{"compound": "α-alane (AlH3)", "system": "[0001] axis strained uniaxially by +2%", "method": "r2SCAN", "V/N [Å³/atom]": 8, "observed": "unstrained AlH3 (Pnnm): volume = 9.52 Å³/atom (293 K, diffraction)"}
{"compound": "InCrBr3", "space_group": "P21/c", "method": "rev-vdW-DF2", "remark": "doubtful: the gap is so narrow that the bands may be inverted", "directionally averaged hole effective mass (harmonic mean) [m_0]": 1.499}
{"compound": "SnGeSi4N8", "space_group": "Pm", "method": "GFN1-xTB (tight binding)", "V/N [Å³/atom]": 12}
{"compound": "MnCo3PbSi3", "space_group": "R3", "method": "PBEsol", "calculated band-gap energy [eV]": 0.0}
{"compound": "ScTaO4", "space_group": "Cmmm", "method": "WC", "remark": "without LO-TO splitting", "highest phonon wavenumber at q = 0 (without LO–TO splitting) [cm^-1]": 818}
{"compound": "TaC", "space_group": "P63/mmc", "system": "NiAs-type input structure", "method": "MACE-MPA-0 (machine-learned potential)", "compression modulus [GPa]": 353, "observed": "TaC (Fm-3m): bulk modulus = 344 GPa (room-temperature experiment of Brown et al. 1966)"}
{"compound": "Mg2CuO3", "space_group": "Immm", "method": "PBEsol", "average DOS within approximately ±0.2 eV of the Fermi level [states/eV per atom]": 0.546, "spin polarisation of the electronic states near the Fermi level [%]": -50.06, "max. atomic spin moment ms [Bohr magnetons]": 0.402}
{"compound": "K4Br3Cl", "space_group": "Pm-3m", "method": "PBE", "V/N [Å³/atom]": 36}
{"compound": "Y2Tl5In", "space_group": "I4/mmm", "method": "PBEsol", "remark": "doubtful: it includes the strain energy of another functional's geometry", "formation energy from the elements [eV/atom]": -0.3}
{"compound": "Ti5Sn3", "space_group": "P63/mcm", "system": "+2.4% biaxial strain in the (0001) plane", "method": "PW91", "average DOS within approximately ±0.4 eV of the Fermi level [states/eV per atom]": 0.996}
{"compound": "ScInYN3", "space_group": "C2/m", "method": "PET-OMat-S (machine-learned potential)", "arithmetic mean of the Voigt and Reuss shear moduli [GPa]": 100.4, "E_Hill [GPa]": 248.9}
{"compound": "HfTiSnSiO8", "space_group": "Pmmm", "method": "MACE-MPA-0 (machine-learned potential)", "arithmetic mean of the Voigt and Reuss shear moduli [GPa]": 102.0, "E_Hill [GPa]": 263.5, "νH": 0.292, "aggregate compressional wave velocity VP [km/s]": 7.458, "shear sound speed (polycrystalline) [km/s]": 4.045, "Debye temperature (elastic) [K]": 602.0}
{"compound": "GeHf5N8", "space_group": "I-4", "method": "PBE", "εs": 14}
{"compound": "CrNbF6", "space_group": "I4/mmm", "system": "ε_biax = +4.5% in the (001) plane", "method": "PBE", "V/N [Å³/atom]": 19, "observed": "unstrained CrNbF6 (I4/mmm): volume = 16.22 Å³/atom (293 K, diffraction)"}
{"compound": "CdZnCl4", "system": "2D form", "method": "PBE", "remark": "without LO-TO splitting", "highest phonon wavenumber at q = 0 (without LO–TO splitting) [cm^-1]": 246}
{"compound": "Ga5P2As2Sb", "space_group": "Cm", "system": "-4.5% biaxial strain parallel to (001), zero out-of-plane strain", "method": "PBEsol", "electron effective mass m* [m_0]": 0.34}
{"compound": "rutile MgF2", "system": "TiO2 (rutile) type input geometry", "method": "PBE", "V/N [Å³/atom]": 11, "observed": "volume = 10.87 Å³/atom (diffraction)"}
{"compound": "CdSiCl6", "system": "2D form", "method": "PBE", "lowest ω_opt(Γ) (< 0 if imaginary) [cm^-1]": 51.53}
{"compound": "SiGeO4", "space_group": "I41md", "method": "MACE-MPA-0 (machine-learned potential)", "V/N [Å³/atom]": 9}
{"compound": "Cd2Zn5S6Se", "space_group": "R3m", "method": "SevenNet-l3i5 (machine-learned potential)", "remark": "without LO-TO splitting", "highest phonon wavenumber at q = 0 (without LO–TO splitting) [cm^-1]": 316}
{"compound": "T′-La4Ni3O8", "system": "ε_biax = +2% in the (001) plane", "method": "CHGNet 0.3.0 (machine-learned potential)", "V/N [Å³/atom]": 14, "observed": "unstrained La4Ni3O8 (I4/mmm): volume = 13.72 Å³/atom (diffraction)"}
{"compound": "monoclinic Ga2S3", "space_group": "Cc", "method": "HSE06@PBE", "calculated direct band gap [eV]": 2.945, "observed": "band gap = 3.05 eV (monoclinic, single crystal, 300 K, thermoreflectance)"}
{"compound": "rocksalt NaF", "space_group": "Fm-3m", "method": "PBE", "remark": "without LO-TO splitting", "highest phonon wavenumber at q = 0 (without LO–TO splitting) [cm^-1]": 237, "observed": "highest zone-centre phonon = 250.5 cm⁻¹"}
{"compound": "wurtzite GaAs", "method": "PET-OMAD-S (machine-learned potential)", "arithmetic mean of the Voigt and Reuss shear moduli [GPa]": 36.72, "E_Hill [GPa]": 92.71, "C11 [GPa]": 118.2, "C12 [GPa]": 47.30, "C13 [GPa]": 27.87, "C33 [GPa]": 142.7, "observed": "GaAs (F-43m): shear modulus = 46.6 GPa, Young's modulus = 118 GPa"}